Calculated properties

compound & space group & case & functional & atomic volume [Å^3/atom] & experiment \\
\hline
ScTaGa2As2 (scandium tantalum gallium arsenide) & F222, orthorhombic & ε_biax = +0.5% in the (100) plane & PBEsol & 17 & - \\
CoIr3Si4 (cobalt iridium silicide) & Pm, monoclinic & - & PBEsol & 13 & - \\
ordered Hf0.75Zr0.25Se2 & P-42m, tetragonal & - & SevenNet-0+D3(BJ) (machine-learned potential) & 23 & - \\
ordered In0.25Ga0.75S & P3m1, trigonal & uniaxial [1-100] strain of +1.5% & LDA & 22 & - \\
GaAl5P3As3 & P3m1, trigonal & ε_biax = +2% in the (0001) plane & PBEsol & 22 & - \\
CsCdClI2 & Pmmm, orthorhombic & ε_biax = -1% in the (010) plane & PET-MAD-S 1.6 (machine-learned potential) & 37 & - \\
HfZr2VN4 (hafnium zirconium vanadium nitride) & P4mm, tetragonal & - & PBE & 11 & - \\
Fe-Pt-Ni compound Fe2Pt3Ni3 & P-4m2, tetragonal & - & MACE-MPA-0 (machine-learned potential) & 13 & - \\
Ca2BiNbO6 (calcium bismuth niobium oxide) & Pmm2, orthorhombic & - & PBEsol & 16 & - \\
Co-Ag-Cu compound Co5AgCu2 & Pm, monoclinic & ε_biax = -0.8% in the (100) plane & EAM (force field) & 12 & - \\
tetragonal WSi2 & I4/mmm, tetragonal & ε_biax = -2.4% in the (001) plane & PET-MAD-S 1.6 (machine-learned potential) & 13 & unstrained WSi2 (I4/mmm): volume = 13.48 Å³/atom (diffraction) \\
ordered Hf0.25Zr0.5Ti0.25O2 & Pm, monoclinic & uniaxial [100] strain of +3.6% & PBE & 20 & - \\
GaAl2P2As & P3m1, trigonal & - & PBE & 22 & - \\
cubic Rb3Bi & - & uniaxial [110] strain of -0.8% & PBEsol & 44 & - \\
Ru-Pt-Ni compound Ru3PtNi8 & C2/m, monoclinic & - & PBEsol & 12 & - \\
Mn5Se8 & C2/m & - & PBEsol & 18 & - \\
TaMo & Cmmm & -0.8% biaxial strain in the (001) plane & PBE & 17 & - \\
TiSe2 (titanium selenide) & P63/mmc, hexagonal & at p = 2 GPa & LDA & 20 & TiSe2 (P-3m1) at ambient pressure: volume = 21.60 Å³/atom (diffraction) \\
MoP2 (molybdenum phosphide) & C2/m, monoclinic & - & PBEsol & 14 & - \\
SnWS4 & P2/m & at 1 GPa & rev-vdW-DF2 & 20 & - \\
ScBN2 & P-6m2 & - & LDA & 13 & - \\
Ta2ZnSi & Pmmm & - & PBE & 16 & - \\
TaPtSi (tantalum platinum silicide) & F-43m, cubic & at p = 16 GPa & LDA & 16 & - \\
SiO2 & P6322 & +1.2% biaxial strain in the (0001) plane & SevenNet-0+D3(BJ) (machine-learned potential) & 16 & unstrained SiO2 (P3121): volume = 12.58 Å³/atom (diffraction) \\